{"formula": "Cs2HgCl4", "sg": "P21", "xc": "PET-OMat-S (machine-learned potential)", "volume [Å³/atom]": 41, "lab value": "Cs2HgCl4 (Pnma): volume = 35.76 Å³/atom (295 K, diffraction)"}
{"formula": "orthorhombic In2SbCl", "sg": "Pmn21", "case": "ε_[010] = -1%, uniaxial", "xc": "PET-OMat-S (machine-learned potential)", "volume [Å³/atom]": 31}
{"formula": "trigonal lanthanum yttrium lutetium oxide (La2YLuO6)", "sg": "P3m1", "case": "(0001) biaxial strain, ε = -2%", "xc": "DFT-PBE", "volume [Å³/atom]": 15}
{"formula": "tetragonal aluminum gallium telluride (Al3GaTe4)", "sg": "I422", "case": "at a pressure of 3 GPa", "xc": "DFT (LDA)", "volume [Å³/atom]": 24}
{"formula": "rhombohedral AgAl intermetallic", "sg": "R-3m", "case": "(0001) biaxial strain, ε = +2.4%", "xc": "DFT-PBEsol", "volume [Å³/atom]": 17}
{"formula": "monoclinic tantalum platinum selenide (TaPtSe4)", "sg": "C2/m", "case": "at a pressure of 2 GPa", "xc": "PBE+D3(BJ)", "volume [Å³/atom]": 21}
{"formula": "cubic gallium arsenide", "case": "(110) biaxial strain, ε = -1%", "xc": "GFN1-xTB (tight binding)", "volume [Å³/atom]": 24, "lab value": "unstrained GaAs (F-43m): volume = 22.59 Å³/atom (diffraction)"}
{"formula": "tetragonal lead titanium manganese oxide (Pb2TiMnO6)", "sg": "P4/mmm", "case": "(001) biaxial strain, ε = -2%", "xc": "MACE-MPA-0 (machine-learned potential)", "volume [Å³/atom]": 12}
{"formula": "tetragonal silver indium sulfide (AgIn2S4)", "sg": "I4/mmm", "xc": "DFT-PBE", "volume [Å³/atom]": 24}
{"formula": "hexagonal GST-147", "case": "(0001) biaxial strain, ε = -1.6%", "xc": "rVV10", "volume [Å³/atom]": 33}
{"formula": "orthorhombic scandium barium copper oxide (ScBa2Cu3O7)", "sg": "Pmmm", "xc": "DFT-r2SCAN", "volume [Å³/atom]": 13}
{"formula": "monoclinic PdTa2S2Se4", "sg": "C2/m", "xc": "PBE+D3(BJ)", "volume [Å³/atom]": 21}
{"formula": "C15 ZrV2", "sg": "Fd-3m", "xc": "DFT (LDA)", "volume [Å³/atom]": 15, "lab value": "volume = 17.15 Å³/atom (diffraction)"}
{"formula": "fluorite-type CoSi2", "sg": "Fm-3m", "xc": "CHGNet 0.3.0 (machine-learned potential)", "volume [Å³/atom]": 13, "lab value": "volume = 12.87 Å³/atom (diffraction)"}
{"formula": "PdSeS", "sg": "Pca21", "xc": "rev-vdW-DF2", "volume [Å³/atom]": 20}
{"formula": "tetragonal Co2PdPtCu4 intermetallic", "sg": "P4mm", "case": "(001) biaxial strain, ε = +1.5%", "xc": "MACE-MPA-0 (machine-learned potential)", "volume [Å³/atom]": 13}
{"formula": "hexagonal cesium niobium aluminum silicide (Cs3NbAl2Si3)", "sg": "P-62m", "xc": "PET-OMat-S (machine-learned potential)", "volume [Å³/atom]": 34}
{"formula": "cubic Co3O4 (cobalt(II,III) oxide)", "sg": "Fd-3m", "case": "(111) biaxial strain, ε = +0.8%", "xc": "DFT-PBEsol", "volume [Å³/atom]": 9, "lab value": "unstrained Co3O4 (Fd-3m): volume = 9.37 Å³/atom (diffraction)"}
{"formula": "tetragonal lead scandium bismuth oxide (Pb2ScBiO6)", "sg": "P4/mmm", "xc": "MACE-MPA-0 (machine-learned potential)", "volume [Å³/atom]": 15}
{"formula": "SF4", "sg": "P212121", "xc": "PET-MAD-S 1.6+D3(BJ) (machine-learned potential)", "remark": "doubtful: it relaxed to a cell whose proportions differ from the given one's by over 8%", "volume [Å³/atom]": 14}
{"formula": "tetragonal CaF2 (calcium fluoride)", "sg": "P42/mnm", "xc": "DFT (LDA)", "volume [Å³/atom]": 15, "lab value": "CaF2 (Fm-3m): volume = 13.59 Å³/atom (298 K, diffraction)"}
{"formula": "cubic NiTi2 intermetallic", "sg": "Fm-3m", "xc": "DFT-r2SCAN", "volume [Å³/atom]": 16, "lab value": "NiTi2 (Fd-3m): volume = 14.94 Å³/atom (diffraction)"}
{"formula": "Au7Cu3", "sg": "C2", "case": "-1.5% biaxial strain in the (100) plane", "xc": "EAM (force field)", "volume [Å³/atom]": 15}
{"formula": "tetragonal HfZrO4 (HZO)", "sg": "P-4m2", "xc": "DFT-PBEsol", "volume [Å³/atom]": 11}